How well do first-principles methods describe Sm2O2Se (P-3m1)?

Lattice constant a. Calculations give 3.874 Å with DFT-PBEsol. Measurements give 3.916 Å (hexagonal La2O3 type).

Volume. Calculations give 18.89 Å³/atom with DFT-PBE, 18.53 Å³/atom with DFT-HSE06, 18.42 Å³/atom with r2SCAN+rVV10, 18.9 Å³/atom with SevenNet-l3i5 (machine-learned potential), 18.03 Å³/atom with HSEsol, 18.62 Å³/atom with DFT-r2SCAN, 17.95 Å³/atom with HSE06+D3 and 17.86 Å³/atom with DFT-PBEsol. Experiment gives 18.36 Å³/atom (diffraction).

Lattice constant c. Calculations give 6.871 Å with DFT-PBEsol. In the lab it is 6.909 Å (single crystal, 100 K, single-crystal X-ray diffraction) and 6.912 Å (hexagonal La2O3 type).